First-principles data

Measurements on AlN (P63mc) find a volume of 10.43 Å³/atom (diffraction). According to PBE+D3, AlN [#216] has a volume of 10.5 Å³/atom.

According to rev-vdW-DF2, HfSSe [#156] has a volume of 23.6 Å³/atom.

According to rev-vdW-DF2, CoNi4Si10 [R-3m] (+1.5% uniaxial strain along [0001]) has a density of states within about 0.4 eV of the Fermi level of 0.249 states/eV per atom.

At the PBEsol level, a sheet of AgCrP₂Se₆ (+3.6% uniaxial strain in its plane, at right angles to a shortest lattice vector, other dimensions held) shows a mean distance to the nearest neighbour of 2.313 Å, a height between the outermost atoms of 3.318 Å, a shortest distance from Cr to its first shell of neighbours of 2.523 Å and a longest distance from Cr to its first shell of neighbours of 2.540 Å.

According to LDA, SrCuOS [#6] (-3% uniaxial strain along [100]) has a volume of 16.6 Å³/atom.

At the HSE06 level, AlB2PAs2 [P3m1] shows a theoretical smallest direct gap of 2.465 eV.

According to PBE+D3(BJ), MoVS₄ [#187] (+3% biaxial strain in the (0001) plane, other dimensions held) has a density of states within about 0.2 eV of the Fermi level of 0.299 states/eV per atom, a spin polarisation near the Fermi level of -53.92 %, a largest spin moment on one atom of 0.762 μB, an energy relative to the unstrained cell of 23.01 meV/atom and a mean in-plane stress, positive in tension of 7.027 GPa.

At the PBE level, NaLaZr₂O₆ [#225] (remark: doubtful: it includes the strain energy of another functional's geometry) shows a formation energy of -3.06 eV/atom.

Experiment gives unstrained Al2SiO5 (P-1) a volume of 9.17 Å³/atom (diffraction). According to PBE, kyanite (Al2SiO5) [P-1] (+3% uniaxial strain along [001]) has a volume of 9.6 Å³/atom.

As measured, MnSnO3 (R-3) has a volume of 12.02 Å³/atom (diffraction). According to PBEsol, ilmenite-type MnSnO₃ has a volume of 11.9 Å³/atom.

According to PBEsol, AlPt2 [I4/mmm] has a lowest optical phonon at the zone centre (negative if imaginary) of 74.14 cm⁻¹.

At the PBE level, a sheet of TiSnS4 (-1.5% biaxial strain in its plane) (remark: doubtful) shows a work function of 6.28 eV.